First-principles data

r2SCAN+D3(BJ) run on C3H7NO2 (space group P-1, no. 2) finished: enthalpy of formation = -0.52 eV/atom; vs experiment: formation enthalpy -0.4123 eV/atom
PBEsol run on Zn4Pd3Mn (space group P4/mmm, no. 123), biaxial ε∥ = -1%, (001) plane finished: V/N = 13.5 Å^3/atom
r2SCAN+rVV10 run on MnTiO4 (space group P2_1/c, no. 14) finished: maximum local spin moment = 2.742 μ_B
PBEsol run on HfSi3C4 (space group Amm2, no. 38), ordered, space group Amm2 finished: 50th-percentile optical transition energy = 5.207 eV
r2SCAN+D4 run on LiSb3O4Cl2 (space group Amm2, no. 38) finished: static dielectric constant = 35.4
MS-B86bl run on NiAgSn6 (space group R-3) finished: DOS within ~0.2 eV of EF = 0.447 states/eV per atom
PBEsol run on RuPdSi2 (space group P4mm, no. 99) finished: frequency of the lowest Γ-point optical mode (negative values denote imaginary frequencies) = 137.4 1/cm, optical reflectivity at a wavelength of 589 nm = 51.37 %, n at 589 nm = 3.781, optical extinction coefficient at a wavelength of 589 nm = 2.871, n at 193 nm = 2.164, optical extinction coefficient at a wavelength of 193 nm = 2.397
LDA run on OsTa2 (space group P-3m1, no. 164) finished: DOS within ~0.2 eV of EF = 0.638 states/eV per atom, avg. Fermi velocity vF = 5.324 10⁵ m/s
PET-OMAD-S+D3(BJ) (machine-learned potential) run on ordered BCl1.5I1.5 (space group P-6, no. 174) (remark: without LO-TO splitting) finished: highest optical phonon frequency at Γ = 921 1/cm
SG4 run on Nb3Ru (space group Pm-3n), -1% uniaxial strain along [111] finished: DOS within ~0.2 eV of EF = 0.716 states/eV per atom
r²SCAN run on MnIr5Nb2 (space group Amm2, no. 38) finished: V/N = 14.9 Å^3/atom
r²SCAN run on Mn3B4 (space group Immm), at 8 GPa finished: net spin moment = 0.98 μ_B/atom
PBEsol run on ZnFe8 (space group I4/mmm, no. 139) finished: net spin moment = 1.94 μ_B/atom
MACE-MPA-0 (machine-learned potential) run on CoTi3Zr3SeS (space group P-6, no. 174) finished: enthalpy of formation = -0.77 eV/atom
PBEsol run on Cu3TeF8 (space group C222, no. 21), cell parameters taken from Ag3TeF8 finished: mean distance to the closest neighbouring atom = 2.072 Å, ⟨d⟩ from the Cu site to its 6 NNs = 2.317 Å
r²SCAN run on Cd2Ni3Pt3 (space group Pmmm, no. 47) finished: theoretical density = 14.10 g cm⁻³, mean distance to the closest neighbouring atom = 2.698 Å, a-axis lattice constant = 3.845 Å, b-axis length = 3.941 Å, lattice constant c = 7.662 Å, ⟨d⟩ from the Cd site to its 12 NNs = 2.739 Å